First-principles data

Compound, Space group, Theory, Cell volume per atom [Å3/atom], observed
cubic lithium orthophosphate (Li3PO4), P-43m, SevenNet-0 (machine-learned potential), 16.4, Li3PO4 (Pnma): volume = 9.85 Å³/atom (diffraction)
Sn5SSe3Te, I4mm, PET-OMAD-S (machine-learned potential), 26.9, -
monoclinic YZrSn2, Pm, PBEsol, 24.3, -
orthorhombic Ba2NiCu, Amm2, AM05, 30.3, -